DFT results

- Y4Ru4Ga in #12: r²SCAN+rVV10 density of states within about 0.2 eV of the Fermi level 0.741 states/eV per atom
- MgCd3Se2Te2 in #35: LDA calculated smallest direct gap 0.633 eV
- Ga7Bi3As2Sb2 in #160: PET-MAD-S 1.6 (machine-learned potential) shear modulus (Hill average) 29.49 GPa, Young's modulus (Hill average) 73.72 GPa, elastic constant C11 91.76 GPa, elastic constant C12 29.35 GPa, elastic constant C13 24.75 GPa, elastic constant C33 100.7 GPa
- BaCeFe2O6 in #123: SevenNet-l3i5 (machine-learned potential) bulk modulus 134 GPa
- MnN in I4/mmm, +2% biaxial strain in the (100) plane: PET-OMat-S (machine-learned potential) volume 8.7 Å³/atom
- SnTe in P63/mmc, started as wurtzite: r2SCAN volume 40.4 Å³/atom; vs measured: SnTe (Fm-3m): volume 31.55 Å³/atom (diffraction)
- SrPtMnGe2 in #119: vdW-DF calculated band gap 0.00 eV
- SnC2N2Se2 in #2: rev-vdW-DF2 energy of formation 0.24 eV/atom
- C2N4O4S3 in #15, at 1.5 GPa: r²SCAN+D3(BJ) calculated band gap 1.79 eV
- magnesium orthotitanate in #74, -2.4% biaxial strain in the (010) plane, other dimensions held: r2SCAN calculated smallest direct gap 3.776 eV
- TaCoSi in F-43m: r2SCAN mean electron mass 1.49 m_e
- Hg4ZnSeTe4 in #8: PBEsol (remark: without LO-TO splitting) top optical phonon 201 cm-1